Computed values

## rhombohedral In7P6As (space group R3m), ε_biax = +1.6% in the (0001) plane
PET-OMat-S (machine-learned potential) results
volume per atom: 27.5 A^3/atom

## trigonal BaCd2P2 (space group P-3m1), ε_biax = +0.8% in the (0001) plane
PET-OMat-S (machine-learned potential) results
strain energy per atom: 1.049 meV/atom
mean in-plane stress σ_∥ (positive = tensile): 0.785 GPa

## tetragonal Zn2SSe (space group P-4m2)
Stillinger-Weber (force field) results
volume per atom: 21.5 A^3/atom

## tetragonal NaBi (space group P4/mmm)
AM05 results
electronic density of states near the Fermi level (within about 0.2 eV): 0.405 states/eV per atom
average Fermi velocity: 9.605 10⁵ m/s

## LiGePO5 (space group Pnma)
r2SCAN+D3(BJ)-ATM results
remark: doubtful
harmonic mean of the directional hole effective masses: 2.517 mₑ

## orthorhombic BaSrZrPbO6 (space group Pmmm), using the BaSrZrTiO6 cell parameters
r2SCAN results
CBM effective mass: 0.33 mₑ

## MgCdCl4, sheet
revPBE+D3(BJ) results
theoretical smallest direct gap: 4.567 eV

## cubic Mg3ZnS4 (space group Pm-3m), -2.25% biaxial strain in (001), no Poisson relaxation
r2SCAN0 results
remark: doubtful: the step to a band edge, which was taken from another method's bands, may not hold here
theoretical band gap E_g: 2.22 eV

## monoclinic HfTa3O8 (space group C2/m)
PBEsol results
volume per atom: 11.7 A^3/atom

## tetragonal Ga4Sn3Ge (space group I-42m)
r2SCAN results
remark: doubtful
electronic density of states near the Fermi level (within about 0.2 eV): 0.395 states/eV per atom

## cubic CaH2 (space group Fm-3m), external pressure of 3 GPa
vdW-DF-C09 results
volume per atom: 12.2 A^3/atom
measured: CaH2 (Pnma) at ambient pressure: volume 12.25 Å³/atom (150 K, diffraction)

## tetragonal La4InSnGe4 (space group P4/m)
AM05 results
remark: doubtful
electronic density of states near the Fermi level (within about 0.2 eV): 0.443 states/eV per atom

## orthorhombic Mg3Cd3Zn2O8 (space group Pmm2)
PBE results
theoretical band gap E_g: 0.83 eV

## orthorhombic Cs2LiVO4 (space group Cmc2_1)
PBE+U results
net spin moment: 0.00 Bohr magnetons per atom

## monoclinic GeSiN2O (space group Cc)
PBE results
theoretical band gap E_g: 3.78 eV

## tetragonal SrPbZr2O6 (space group I-42m)
SevenNet-0 (machine-learned potential) results
E_form: -2.86 eV atom⁻¹